With DFT-PBE, we obtain for monoclinic FeNi<sub>4</sub> in C2/m (+0.8% strain applied along the [100] axis) an atomic volume of 11.1 Å^3/atom.

Calculations on β-quartz germanium oxide with rigid-ion Morse (force field) yield an atomic volume of 17.1 Å^3/atom. In experiments on GeO2 (P42/mnm), the volume is 9.22 Å³/atom (diffraction).

With DFT-PBEsol, we obtain for Ti4Al2CN in P-3m1 (-1.5% biaxial strain in the (0001) plane) a unit cell dimension a of 2.959 Å, a unit-cell parameter c of 13.68 Å, a volumetric mass density of 4.348 g/cm3, a mean distance to the closest neighbouring atom of 2.253 Å, a shortest C nearest-neighbour distance of 2.067 Å and a first-shell C bond distance (max.) of 2.067 Å. As measured, unstrained Ti2AlC0.5N0.5 (alloy, 211 MAX phase, P63/mmc) has a density of 4.2 g/cm³.

With HSE06@PBE, we obtain for a nanosheet of Zr<sub>2</sub>SnPtSe<sub>8</sub> (remark: doubtful: the k-points may have missed a band edge, or a crossing of bands) an EA of 4.88 eV.

With PBE0, we obtain for monoclinic KNaH<sub>4</sub>N<sub>2</sub> in Pm a calculated band gap E<sub>g</sub> of 4.21 eV.

Calculations on orthorhombic molybdic oxide in Cmcm (biaxial ε<sub>∥</sub> = -1.6%, (010) plane) with GLLB-SC yield a calculated band gap E<sub>g</sub> of 1.34 eV. As measured, unstrained MoO3 (orthorhombic layered, Pnma) has a band gap of 3.0 eV.

Calculations on fcc elemental tin with GFN1-xTB (tight binding) yield an incompressibility of 187 GPa. In the lab, Sn (β, I41/amd) shows a bulk modulus of 58.2 GPa (293 K).

Calculations on GeSi7 in P-43m (-1.5% biaxial strain in the (001) plane) with DFT (LDA) (remark: without LO-TO splitting) yield a highest optical phonon frequency at Γ of 514 1/cm.